Computed values

Measurements on NaI (Fm-3m) find a bulk modulus of 14.9 GPa (single crystal, 298 K, from measured single-crystal elastic constants). Calculations on NaI (space group Fm-3m) with revPBE yield a bulk modulus of 12 GPa.
As measured, NaSi3BO8 (P-1) has a bulk modulus of 68.7 GPa (triclinic feldspar, B ordered in T1o, high-pressure powder X-ray diffraction). Calculations on reedmergnerite (NaSi3BO8) with PBE+D3 yield a bulk modulus of 74 GPa.
In the lab, PbTe (Fm-3m) shows a bulk modulus of 41.1 GPa (303 K). With HSE06+D3, we obtain for altaite (PbTe) a bulk modulus of 48 GPa.
As measured, EuIrGe3 (I4mm) has a bulk modulus of 101.4 GPa (powder, synchrotron XRD in neon). Calculations on EuIrGe3 (space group I4mm) with revPBE yield a bulk modulus of 87 GPa.
With BEEF-vdW, we obtain for sursassite Mn2Al3Si3O11(OH)3 a bulk modulus of 124 GPa.
In the lab, Gd (P63/mmc) shows a bulk modulus of 38.3 GPa. With RPBE, we obtain for hcp Gd (space group P63/mmc) a bulk modulus of 31 GPa.
Experimentally, CrB2 (P6/mmm) has a bulk modulus of 240.2 GPa (single crystal, 300 K, rectangular parallelepiped resonance). Calculations on AlB2-type CrB2 with SCAN yield a bulk modulus of 233 GPa.
Experiment gives SrF2 (Fm-3m) a bulk modulus of 71.4 GPa (220 K). With r2SCAN0, we obtain for strontiofluorite (SrF2) a bulk modulus of 77 GPa.
Experiment gives FeSiO3 (Pbca) a bulk modulus of 101 GPa (ferrosilite (orthorhombic pyroxene), single crystal, 298 K, adiabatic). With HSEsol, Reuss's bound, as under hydrostatic pressure, we obtain for FeSiO3 (space group Pbca) a bulk modulus of 86 GPa.
Experimentally, FeSi (P213) has a bulk modulus of 178 GPa (X-ray diffraction in a diamond anvil cell). With revPBE, we obtain for ε-FeSi a bulk modulus of 210 GPa.
As measured, ScB2 (P6/mmm) has a bulk modulus of 196 GPa (powder, high-pressure X-ray diffraction). With r2SCAN+D4, we obtain for AlB2-type ScB2 (space group P6/mmm) a bulk modulus of 201 GPa.
Experiment gives Fe2P (P-62m) a bulk modulus of 165 GPa (powder). With RPBE, we obtain for hexagonal Fe2P a bulk modulus of 206 GPa.
In the lab, CuAlS2 (I-42d) shows a bulk modulus of 94 GPa (chalcopyrite). With BEEF-vdW, we obtain for chalcopyrite CuAlS2 (space group I-42d) a bulk modulus of 75 GPa.
Measurements on Na2Mg(CO3)2 (R-3) find a bulk modulus of 68.6 GPa (single crystal, synchrotron single-crystal XRD in a diamond-anvil cell). Calculations on eitelite Na2Mg(CO3)2 with MS2 yield a bulk modulus of 75 GPa.
In the lab, GdB6 (Pm-3m) shows a bulk modulus of 190 GPa (single crystal, 298 K, X-ray compression). With DFT-LDA, we obtain for GdB6 (space group Pm-3m) a bulk modulus of 183 GPa.
When HfC (Fm-3m) is measured, the bulk modulus is 241 GPa (298 K). With PBE0, we obtain for B1 HfC a bulk modulus of 248 GPa.
Experimentally, InN (P63mc) has a bulk modulus of 139 GPa (wurtzite, X-ray). With r2SCAN+D4, we obtain for wurtzite InN (space group P63mc) a bulk modulus of 143 GPa.
Experiment gives Ge3N4 (Fd-3m) a bulk modulus of 254 GPa (room-temperature compression curve). Calculations on gamma-Ge3N4 with PET-OMat, Reuss's bound at 300 K, on a structure that the potential relaxed and DFT didn't yield a bulk modulus of 197 GPa.
Calculations on 1T-TiSe2 (space group P-3m1) with r2SCAN0, Reuss's bound, as under hydrostatic pressure yield a bulk modulus of 16 GPa.
In the lab, Mo2N (phase not stated) shows a bulk modulus of 301 GPa. Calculations on beta-Mo2N with BEEF-vdW yield a bulk modulus of 292 GPa.
Experimentally, CePO4 (P21/c) has a bulk modulus of 121 GPa (polycrystal). Calculations on CePO4 (space group P21/c) with GGA-PBE yield a bulk modulus of 103 GPa.
As measured, Sr (Fm-3m) has a bulk modulus of 11.6 GPa (298 K, isothermal). With revPBE, we obtain for Sr (space group Fm-3m) a bulk modulus of 10 GPa.
Experiment gives BiCuOSe (P4/nmm) a bulk modulus of 83 GPa (powder, synchrotron XRD in diamond anvil cell). Calculations on BiCuOSe (space group P4/nmm) with PBE0 yield a bulk modulus of 88 GPa.
Experimentally, RbBr (Fm-3m) has a bulk modulus of 13 GPa (rocksalt, 293 K). Calculations on rock-salt RbBr (space group Fm-3m) with DFT-LDA yield a bulk modulus of 18 GPa.
In the lab, Zn (P63/mmc) shows a bulk modulus of 59.8 GPa (hcp). With revPBE+D3, Reuss's bound, as under hydrostatic pressure, we obtain for hcp Zn a bulk modulus of 84 GPa.
In experiments on ZnCO3 (R-3c), the bulk modulus is 124 GPa. Calculations on calcite-type ZnCO3 with r2SCAN0 yield a bulk modulus of 142 GPa.
As measured, BAs (F-43m) has a bulk modulus of 148 GPa (zinc blende). With AFQMC, under hydrostatic pressure, we obtain for cubic BAs (on the r2SCAN structure) (remark: in a supercell of 8 atoms, carried to the infinite crystal by the RPA) a bulk modulus of 145 GPa.
As measured, Be4B (P4/nmm) has a bulk modulus of 123 GPa (298 K, adiabatic). With rev-vdW-DF2, we obtain for Be4B (space group P4/nmm) a bulk modulus of 139 GPa.
Measurements on KF (Fm-3m) find a bulk modulus of 30.2 GPa (NaCl structure). With AM05, we obtain for KF (space group Fm-3m) a bulk modulus of 29 GPa.
Experimentally, TbVO4 (I41/amd) has a bulk modulus of 122 GPa (zircon, powder, 300 K, high-pressure synchrotron XRD). With rev-vdW-DF2, we obtain for TbVO4 (space group I41/amd) a bulk modulus of 136 GPa.
Calculations on Bi2Ge3O9 (space group P63/m) with r2SCAN+D3 yield a bulk modulus of 56 GPa.
Measurements on CoSb3 (Im-3) find a bulk modulus of 84 GPa (skutterudite). Calculations on CoSb3 (space group Im-3) with vdW-DF3-opt2 yield a bulk modulus of 89 GPa.